DFT results

Task: estimate the r2SCAN+SOC result for orthorhombic C3GeSi4 in Pmm2 (-1% isotropic strain within the (001) plane).
Answer: computed band gap 0.00 eV

Task: estimate the mBEEF result for orthorhombic AlAs3Ga3P in Pmm2 (+0.5% isotropic strain within the (001) plane) (remark: doubtful: the cell may not be fully relaxed).
Answer: computed band gap 1.42 eV

Task: estimate the PET-MAD-S 1.6 (machine-learned potential) result for Ga5PAs4 in Imm2.
Answer: bulk modulus 65 GPa

Q: What does EAM (force field) give for alpha-Ti?
A: The volume is 17.9 Å³ per atom.
As measured, Ti (P63/mmc) has a volume of 17.64 Å³/atom (diffraction).

Task: estimate the MACE-MPA-0 (machine-learned potential) result for KBe4Sb3 in P4/mmm (remark: without LO-TO splitting).
Answer: top optical phonon 414 cm⁻¹

Q: What does DFT-HSE06 give for cubic CaIn3 in Fm-3m?
A: The computed band gap is 0.00 eV.

Task: estimate the DFT-PBEsol result for cubic Ir2Te4Zn in Fd-3m (remark: without LO-TO splitting).
Answer: top optical phonon 210 cm⁻¹

Task: estimate the DFT-HSE06 result for PbZnSnTe3 in Imm2 (remark: doubtful: it includes the strain energy of another functional's geometry).
Answer: energy of formation -0.30 eV per atom

Task: estimate the GAM result for tetragonal HfP4Sc3Ti4 in I4mm.
Answer: density of states within about 0.4 eV of the Fermi level 0.685 states/eV per atom and energy of mixing from ScTiP and HfTiP in the P4/nmm structure 3.564 meV/atom

Task: estimate the DFT-r2SCAN result for tetragonal Au2CdNb in P4/mmm.
Answer: lowest optical phonon at the zone centre (negative if imaginary) 70.48 cm⁻¹

Q: What does DFT (LDA) give for CdGeP2 chalcopyrite?
A: The volume is 21.5 Å³ per atom.
Measurements on CdGeP2 (I-42d) find a volume of 22.15 Å³/atom (diffraction).

Task: estimate the AM05 result for tetragonal Al2GeMgN4 in I-42m (biaxially strained by +3% in the (100) plane, cell otherwise fixed).
Answer: energy relative to the unstrained cell 23.29 meV/atom and mean in-plane stress, positive in tension 10.60 GPa

Q: What does EAM (force field) give for monoclinic Al6Cu in C2/m?
A: The volume is 16.0 Å³ per atom.

Task: estimate the DFT-r2SCAN result for tetragonal Ca2Pd in I4/mcm.
Answer: resistivity from phonons at 300 K (in the basal plane) 18.91 μΩ cm, resistivity from phonons at 300 K (along c) 12.02 μΩ cm, electron-phonon coupling constant λ 0.198 and electrons' mean free path at 300 K 15.70 nm

Q: What does PET-OMAD-S (machine-learned potential) give for monoclinic Cs2PbS4Zn2 in C2/m?
A: The volume is 26.7 Å³ per atom.

Q: What does DFT-PBEsol give for orthorhombic IrMn in Pmma?
A: The net moment is 0.00 μB per atom.

Task: estimate the HSE06+D3(BJ) result for α-PtO2 in P-3m1.
Answer: computed band gap 2.92 eV
Measurements on PtO2 (P-3m1) find a band gap of 1.3 eV (film, optical).

Q: What does DFT-HSE06 give for cubic AlAuScZn in F-43m?
A: The bulk modulus is 107 GPa.

Q: What does DFT-PBEsol give for monoclinic Br2Cl4CsInZn in C2?
A: The volume is 32.5 Å³ per atom.

Task: estimate the optB86b-vdW result for hexagonal PSbZr2 in P63/mmc.
Answer: energy of formation -1.19 eV per atom

Task: estimate the DFT-r2SCAN result for CaSe in F-43m.
Answer: volume 35.4 Å³ per atom

Q: What does r2SCANh give for rhombohedral GaIn2N5Y2 in R-3m (-0.75% isotropic strain within the (10-10) plane)?
A: The volume is 12.5 Å³ per atom.

Task: estimate the r2SCAN+rVV10 result for hexagonal CuNi2Ru in P-6m2 (+1% isotropic strain within the (11-20) plane).
Answer: volume 11.7 Å³ per atom

Task: estimate the vdW-DF2 result for FeAu2Rh in I-4m2 (at 4 GPa).
Answer: net moment 1.00 μB per atom

Q: What does DFT-PBEsol give for cubic Cd2Pt in Fm-3m?
A: The density of states within about 0.2 eV of the Fermi level is 0.309 states/eV per atom and the mean Fermi velocity is 10.48 10⁵ m/s.

Task: estimate the DFT (LDA) result for trigonal CdF6ScTl in P312 (remark: doubtful: it relaxed to a cell whose proportions differ from the given one's by over 8%).
Answer: volume 16.9 Å³ per atom

Task: estimate the DFT-PBEsol result for rhombohedral Ag2Br6GeSn in R3 (-1.5% axial strain in the [0001] direction).
Answer: lowest optical phonon at the zone centre (negative if imaginary) 31.76 cm⁻¹

Task: estimate the HISS+SOC result for monoclinic GaIn3S3Se in Pm (-2% isotropic strain within the (001) plane).
Answer: computed smallest direct gap 3.004 eV

Task: estimate the r2SCAN+rVV10 result for orthorhombic Ni2SrZn2 in Fmmm.
Answer: computed band gap 0.00 eV

Q: What does TM give for tetragonal AuMgP in P4/nmm?
A: The energy of formation is -0.22 eV per atom.

Task: estimate the r2SCAN+rVV10 result for orthorhombic Ti3Zr in Cmmm (lattice fixed to that of Sc3Zr) (remark: doubtful).
Answer: density of states within about 0.2 eV of the Fermi level 1.426 states/eV per atom, mean Fermi velocity 2.401 10⁵ m/s, spin polarisation near the Fermi level 21.21 % and largest spin moment on one atom 1.190 μB

Task: estimate the DFT-PBEsol result for cubic GeO2 in Fm-3m.
Answer: density of states within about 0.2 eV of the Fermi level 0.107 states/eV per atom and energy relative to the Pa-3 structure 460.2 meV/atom